{"compound": "ZrTiV2Co4Si4", "space_group": "No. 6", "system": "under biaxial strain of +2% in the (001) plane", "method": "PET-OMat-S (machine-learned potential)", "E_strained − E_unstrained [meV atom⁻¹]": 8.918, "average of the two in-plane principal stresses (tension taken as positive) [GPa]": 5.386}
{"compound": "Hf3SiO8", "space_group": "No. 71", "system": "uniaxially strained by -1.6% along [010]", "method": "DFT-PBEsol", "a-axis length [Å]": 6.193, "unit-cell parameter b [Å]": 6.447, "c [Å]": 6.617, "crystal density [g cm⁻³]": 8.694, "mean NN distance [Å]": 1.901, "minimum first-shell coordination distance d_min of Si [Å]": 1.787}
{"compound": "L12 Fe3Pt", "space_group": "No. 221", "system": "under biaxial strain of -2.4% in the (001) plane", "measured": "unstrained Fe3Pt (Pm-3m): volume = 14.49 Å³/atom (diffraction)", "method": "DFT-PBEsol", "average volume per atom [Å³/atom]": 12.4}
{"compound": "Ta3AlC2 MAX phase", "system": "under biaxial strain of -2.25% in the (0001) plane", "method": "LAK", "density of electronic states g(E) within roughly 0.4 eV on either side of the Fermi level [states/eV per atom]": 0.128}
{"compound": "Ta2TiNbV2C4", "space_group": "Pm", "method": "DFT-PBE", "crystal density [g cm⁻³]": 9.130, "mean NN distance [Å]": 2.126, "a-axis length [Å]": 5.339, "unit-cell parameter b [Å]": 3.084, "c [Å]": 7.423, "cell angle beta (conventional cell) [degrees]": 103.8}
{"compound": "Ru3Ir", "space_group": "No. 44", "system": "+1.6% equibiaxial strain in (100), other strain components zero", "method": "DFT (LDA)", "density of electronic states g(E) within roughly 0.2 eV on either side of the Fermi level [states/eV per atom]": 0.833, "⟨vF⟩ [10⁵ m/s]": 5.809}
{"compound": "Pb2TiZrO6", "space_group": "P4/mmm", "method": "DFT-PBE", "enthalpy of formation [eV atom⁻¹]": -2.37}
{"compound": "Hf4SSe7", "space_group": "No. 8", "system": "under biaxial strain of +1.2% in the (100) plane", "method": "PBE+D3(BJ)", "maximum distance from Se to its first-shell neighbors [Å]": 2.692, "strain perpendicular to the (100) plane [%]": -0.485}
{"compound": "CaTiCl5", "space_group": "No. 15", "method": "DFT-PBEsol", "enthalpy of formation [eV atom⁻¹]": -1.94}
{"compound": "Cs2Sn2Br3I3", "space_group": "No. 47", "system": "+1.5% equibiaxial strain in (001), other strain components zero", "method": "DFT (LDA)", "average of the two in-plane principal stresses (tension taken as positive) [GPa]": 0.724}
{"compound": "MoP", "space_group": "No. 194", "method": "DFT-PBEsol", "density of electronic states g(E) within roughly 0.4 eV on either side of the Fermi level [states/eV per atom]": 0.442}
{"compound": "In4Al4As7Sb", "space_group": "No. 6", "system": "under biaxial strain of -0.5% in the (001) plane", "method": "MACE-MPA-0 (machine-learned potential)", "E_strained − E_unstrained [meV atom⁻¹]": 0.267, "average of the two in-plane principal stresses (tension taken as positive) [GPa]": -0.320}
{"compound": "SnSi2C3", "space_group": "No. 119", "method": "DFT (LDA)", "remark": "without LO-TO splitting", "maximum zone-center phonon frequency (no LO-TO splitting) [1/cm]": 814}
{"compound": "Na2ZnBr4", "space_group": "No. 62", "system": "under biaxial strain of +1.6% in the (001) plane", "method": "DFT-PBEsol", "mh* (harmonic average over directions) [m0]": 0.899, "E_strained − E_unstrained [meV atom⁻¹]": 0.648, "average of the two in-plane principal stresses (tension taken as positive) [GPa]": 0.325}
{"compound": "TlTaO4", "space_group": "No. 36", "system": "under biaxial strain of +1.6% in the (001) plane", "method": "DFT-PBE", "a-axis length [Å]": 3.814, "unit-cell parameter b [Å]": 16.67, "c [Å]": 5.527, "crystal density [g cm⁻³]": 8.493, "mean NN distance [Å]": 2.055, "minimum first-shell coordination distance d_min of Tl [Å]": 2.307}
{"compound": "InAlPSb", "space_group": "No. 156", "method": "PET-OMat-S (machine-learned potential)", "average volume per atom [Å³/atom]": 28.0}